Calculated properties

Crystal, Space group, Case, observed, Functional, Remark, Highest phonon wavenumber at q = 0 (without LO–TO splitting) [1/cm]
RuIr, #187, -, -, PET-OMAD-S (machine-learned potential), without LO-TO splitting, 238
rocksalt TiC, #225, -, -, DFT-PBEsol, without LO-TO splitting, 540
SiC, #156, -1% strain applied along the [1-100] axis, "unstrained SiC (3-layer polytype, F-43m): highest zone-centre phonon 795 cm⁻¹ (Raman)", DFT-PBEsol, without LO-TO splitting, 920
AuCuAl2, P3m1, -, -, PET-MAD-S 1.6 (machine-learned potential), without LO-TO splitting, 348
fergusonite LaNbO4, -, under 4 GPa pressure, "LaNbO4 (monoclinic fergusonite, C2/c) at ambient pressure: highest zone-centre phonon 803.4 cm⁻¹ (powder, 300 K, Raman spectroscopy)", PET-OMAD-S (machine-learned potential), without LO-TO splitting, 769
TaRuGe, #129, -, -, DFT-PBEsol, without LO-TO splitting, 273
omega-Zr, P6/mmm, -, -, DFT-PBE, without LO-TO splitting, 142
NbZrTi2N4, P4/mmm, -, -, PET-OMat-S (machine-learned potential), without LO-TO splitting, 590
ScPt2Ga, #225, -, -, DFT-PBEsol, without LO-TO splitting, 247
TiSiC2, P3m1, -, -, DFT (LDA), without LO-TO splitting, 731
alpha-LiAlO2, -, -4.5% strain applied along the [0001] axis, -, DFT-PBEsol, without LO-TO splitting, 719
TlBiSe2, I4/mcm, -, -, DFT-PBEsol, without LO-TO splitting, 155
AuPd2In, P3m1, -, -, DFT-r2SCAN, without LO-TO splitting, 207
GaScN2, #160, -, -, DFT-PBEsol, without LO-TO splitting, 640
HfTi2C3, I4/mmm, -, -, DFT-r2SCAN, without LO-TO splitting, 686
MoP, P-6m2, +1.5% biaxial strain in the (10-10) plane, "unstrained MoP (P-6m2): highest zone-centre phonon 409 cm⁻¹ (single crystal, Raman at room temperature)", PET-OMat-S (machine-learned potential), without LO-TO splitting, 389
MgZnO2, R3m, -0.75% biaxial strain in the (0001) plane, -, rigid-ion Morse (force field), without LO-TO splitting, 654
osbornite (TiN), -, -2.4% strain applied along the [110] axis, -, DFT-r2SCAN, without LO-TO splitting, 552
B2AlP2As, P3m1, -, -, DFT-PBEsol, without LO-TO splitting, 720
Hf2Pd, #139, (001) in-plane biaxial strain of -1%, -, DFT-r2SCAN, without LO-TO splitting, 173
AlB2-type TiB2, #191, "uniaxial [1-100] strain of +2.4%, laterally clamped", -, PET-MAD-S 1.6 (machine-learned potential), without LO-TO splitting, 796
HfNb2CN2, P-3m1, -, -, PET-OMat-S (machine-learned potential), without LO-TO splitting, 633
AgCuAl, #216, -, -, DFT-PBEsol, without LO-TO splitting, 244
ScPt2Sn, Fm-3m, -, -, PET-OMat-S (machine-learned potential), without LO-TO splitting, 192